DFT results

r²SCAN+rVV10 predicts that monoclinic Ca3GeI2 (space group C2/m) has a formation energy of -1.3 eV/atom. r²SCAN+rVV10 gives Tl3Sb (space group P63/m) (no spin) a formation energy of 0.0 eV/atom. HSE06 predicts that BiInSe3 (space group R3m) has a formation energy of -0.5 eV/atom. r2SCAN gives Sr7La5Os4O24 (space group P1) a formation energy of -2.7 eV/atom. r2SCAN gives orthorhombic Pd5Pb2Ge (space group Pbam) a formation energy of -0.3 eV/atom. r2SCAN gives rhombohedral Co7AlO12 (space group R-3) a formation energy of -1.6 eV/atom. HSE06 gives rhombohedral HfSi2N4 (space group R-3m) a formation energy of -1.1 eV/atom. r2SCAN predicts that cubic Hf3PbB (space group Pm-3m) has a formation energy of -0.3 eV/atom. Experimentally, CuSe (P63/mmc) has a formation enthalpy of -41 kJ/mol, or -0.21 eV/atom (298 K, thermochemical tables). r2SCAN gives cubic cupric selenide (CuSe) (space group F-43m) a formation energy of -0.2 eV/atom. r2SCAN predicts that tetragonal Ti6NiCd2 (space group I4/mmm) has a formation energy of -0.1 eV/atom. r2SCAN gives BaZn3Al2 (space group Cmcm) a formation energy of -0.2 eV/atom. r2SCAN predicts that Hf4InN (space group P2/m) has a formation energy of -0.7 eV/atom. PBEsol gives hexagonal Hf5Tl2B8 (space group P-6m2) a formation energy of -0.8 eV/atom. r2SCAN predicts that SrY2Si3O10 (space group P-1) has a formation energy of -3.4 eV/atom. r²SCAN+rVV10 predicts that triclinic Rh2Ge3Te3 (space group P-1) has a formation energy of -0.3 eV/atom. r2SCAN predicts that monoclinic KBa3Al5SiO12Te (space group P2) has a formation energy of -3.1 eV/atom. PBEsol gives trigonal Mg3Cu3Be (space group P3m1) a formation energy of -0.1 eV/atom. PBEsol predicts that hexagonal RbHf3N4 (space group P63mc) has a formation energy of -1.5 eV/atom. r2SCAN predicts that rhombohedral NdMgAlGeTe2 (space group R-3m) has a formation energy of -0.9 eV/atom. HSEsol predicts that rhombohedral LaCd12Zn3NTe15 (space group R3m) has a formation energy of -0.6 eV/atom. r2SCAN predicts that triclinic Ba5PtAuAl18 (space group P-1) has a formation energy of -0.4 eV/atom. r2SCAN gives triclinic Cs4Cd6S9 (space group P1) a formation energy of -1.0 eV/atom. r²SCAN+U predicts that KCoP2O7 (space group P21/c) has a formation energy of -2.2 eV/atom. r2SCAN predicts that LaGeTaO6 (space group P312) has a formation energy of -2.9 eV/atom.